Simulation summary

Q: What does DFT-r2SCAN give for the MgPbSnS3 (11-20) surface (P3m1) (thickness t = 9.9 Å)?
A: The electron affinity χ is 3.48 eV.

Q: What does BEEF-vdW give for C substituting for N (C_N) (site 2 of 2) in Ga4N3P (I-42m) (doped with 8.33% carbon) (remark: doubtful)?
A: The total spin magnetic moment of the cell is 0.333 μ_B and the maximum spin magnetic moment on a single atom is 0.106 μ_B.

Q: What does DFT (LDA) give for PuRh3 (Pm-3m)?
A: The DOS near E_F (about ±0.2 eV) is 4.178 states/eV per atom and the mean Fermi speed is 1.053 10⁵ m/s.

Q: What does DFT-PBEsol give for Bi substituting for Pd (site 1 of 2) in Pd3NiSe4 (P42/m) (1 in 12)?
A: The substitutional energy is 0.67 eV.

Task: estimate the MACE-MPA-0 (machine-learned potential) result for Zr5SeO7 (R3m) (remark: doubtful: it relaxed to a cell whose proportions differ from the given one's by over 8%).
Answer: bulk modulus B 120 GPa

Task: estimate the DFT-HSE06 result for CuZn3Ga (Cmcm).
Answer: theoretical VBM–CBM gap 0.00 eV

Task: estimate the r2SCAN+SOC result for the neutral Si self-interstitial (Si_i) in WTi2SiC4 (Pm) (32-atom supercell, referenced to the pure elements) (remark: doubtful: it includes the strain energy of another functional's geometry).
Answer: formation energy 1.53 eV

Q: What does MS-PBEl give for Hf3MoC3N (Amm2)?
A: The volume per atom is 11.6 Å^3/atom.

Task: estimate the DFT-HSE06 result for the AlBN2 (100) surface (P-4m2) (thickness t = 12.6 Å).
Answer: mean distance to the closest neighbouring atom 1.661 Å, film thickness t from the outermost nuclear positions 11.56 Å and shortest interatomic distance d_min 1.479 Å

Q: What does DFT (LDA) give for N substituting for O (N_O) in LaTiO3 (R-3c) (1-in-18 replacement)?
A: The DOS near E_F (about ±0.4 eV) is 0.406 states/eV per atom.

Q: What does SOGGA give for the ZnBr2 (110) surface (I-42d) (thickness t = 6.1 Å)?
A: The electron affinity χ is 3.61 eV.

Q: What does DFT-r2SCAN give for the Ti6C2O (001) surface (P4_2/mnm) (thickness t = 18.3 Å)?
A: The mean distance to the closest neighbouring atom is 2.065 Å, the film thickness t from the outermost nuclear positions is 16.90 Å and the shortest interatomic distance d_min is 1.935 Å.

Q: What does DFT-PBEsol give for CaSnO3 (Cmcm)?
A: The G_Hill is 71.58 GPa, the Young's modulus E in the Hill approximation is 183.6 GPa, the VRH Poisson's ratio is 0.283, the longitudinal acoustic velocity (polycrystalline average) is 6.463 km s⁻¹, the v_t (polycrystal) is 3.557 km s⁻¹ and the Debye characteristic temperature from elastic data is 513.6 K.
Experiment gives CaSnO3 (Pnma) a shear modulus of 89.3 GPa (powder, ultrasonic interferometry). Experiment gives CaSnO3 (orthorhombic, Pnma) a longitudinal speed of sound of 6.97 km/s (polycrystal). Experiment gives CaSnO3 (perovskite structure, Pnma) a transverse speed of sound of 3.87 km/s (polycrystal).

Task: estimate the DFT-HSE06 result for CaLa2Se4 (I-42d).
Answer: theoretical maximum bandgap in the neighbourhood of the Fermi energy 2.658 eV and theoretical gap between the highest occupied and lowest unoccupied levels 2.658 eV

Q: What does PET-OMat-S (machine-learned potential) give for the Zr4CN3 (110) surface (P4/mmm) (thickness t = 4.6 Å)?
A: The γ_surf is 1.34 J/m^2.

Task: estimate the DFT-HSE06 result for the CaYPd4Al2 (11-20) surface (P-6m2) (thickness t = 8.6 Å).
Answer: E_vac − E_F 3.71 eV

Task: estimate the r2SCAN+D3(BJ) result for the neutral O interstitial (O_i) in ordered NbWS3.5Te0.5 (P3m1) (36-atom supercell, referenced to the pure elements) (remark: doubtful: the cells may differ in a second way, such as a distortion that only some of them made, so their differences needn't come from the stated change).
Answer: formation energy -2.54 eV

Q: What does DFT (LDA) give for the (11-20) surface of MgPb2Sn2S5 (R3m) (4.0 Å film) (remark: doubtful: it includes the strain energy of another functional's geometry)?
A: The γ_surf is 0.38 J/m^2.

Q: What does PET-MAD-S 1.6 (machine-learned potential) give for Al substituting for Ga (Al_Ga) in HgGa2Po4 (I-42m) (1-in-10 replacement)?
A: The substitutional energy is -0.20 eV.

Task: estimate the DFT-r2SCAN result for a neutral Se vacancy in UOSe (P4/nmm) (24-atom cell, from the pure elements) (remark: doubtful: it includes the strain energy of another functional's geometry).
Answer: formation energy -1.62 eV

Q: What does DFT (LDA) give for the Zr4Zn2S (100) surface (C2/m) (thickness t = 4.4 Å)?
A: The DOS near E_F (about ±0.2 eV) is 1.229 states/eV per atom.

Task: estimate the PET-OMAD-S (machine-learned potential) result for Pb substituting for Sb (Pb_Sb) (site 1 of 2) in Sc8SnSb5 (I-4) (1-in-10 replacement).
Answer: substitutional energy 1.01 eV

Q: What does DFT-HSE06 give for a neutral Pt vacancy (7-fold site) in SrCa2Pt8Pd (C2/m) (36-atom cell, from the pure elements) (remark: doubtful: it includes the strain energy of another functional's geometry)?
A: The formation energy is 2.06 eV.

Task: estimate the r2SCAN+rVV10 result for W substituting for Ti (W_Ti) (next to 5 C and 1 N) in TiNbCN (C2/m) (1-in-12 replacement).
Answer: DOS near E_F (about ±0.4 eV) 0.381 states/eV per atom

Task: estimate the DFT-r2SCAN result for a neutral missing Si atom (v_Si) (site 6 of 8) in GeSi4C2 (Cm) (42-atom host supercell).
Answer: DOS near E_F (about ±0.4 eV) 0.164 states/eV per atom

Q: What does DFT (LDA) give for Ti2Co3Cu3 (Fmmm) (remark: doubtful: it includes the strain energy of another functional's geometry)?
A: The mixing energy relative to TiCu3 and TiCo3 in the Pm-3m structure is -159.4 meV atom⁻¹.

Task: estimate the DFT-HSE06 result for ZrTa2Ru4Ga (C2/m) (remark: doubtful: it includes the strain energy of another functional's geometry).
Answer: mixing energy relative to Zr3Ru4Ga and Ta3Ru4Ga in the R-3m structure -22.64 meV atom⁻¹

Q: What does HSEsol give for a film with its surfaces parallel to the (100) planes of Ti2Pt2In (slab thickness of about 7 Å, indexed in the ordered cell, Pt atoms nearest the surface replaced with Au)?
A: The DOS near E_F (about ±0.2 eV) is 0.742 states/eV per atom.

Task: estimate the SOGGA11 result for the neutral Hg self-interstitial (Hg_i) in AgHgF6 (P-1) (32-atom host supercell) (remark: doubtful: the average over energy may be far from the value at the Fermi level itself, and can even change the other way).
Answer: DOS near E_F (about ±0.4 eV) 0.246 states/eV per atom

Q: What does DFT-r2SCAN give for ordered Ba0.5Sr1.5InGaO5 (P1) (remark: doubtful: it includes the strain energy of another functional's geometry)?
A: The mixing energy relative to Ba2InGaO5 and Sr2InGaO5 in the Ima2 structure is 3.471 meV atom⁻¹.

Q: What does DFT-r2SCAN give for CaMnCl6 (C2)?
A: The maximum spin magnetic moment on a single atom is 2.994 μ_B.

Q: What does r2SCAN+SOC give for C substituting for As (C_As) (site 7 of 8) in ordered In0.25Al0.75BAs2 (Cm) (1-in-24 replacement)?
A: The DOS near E_F (about ±0.4 eV) is 0.084 states/eV per atom.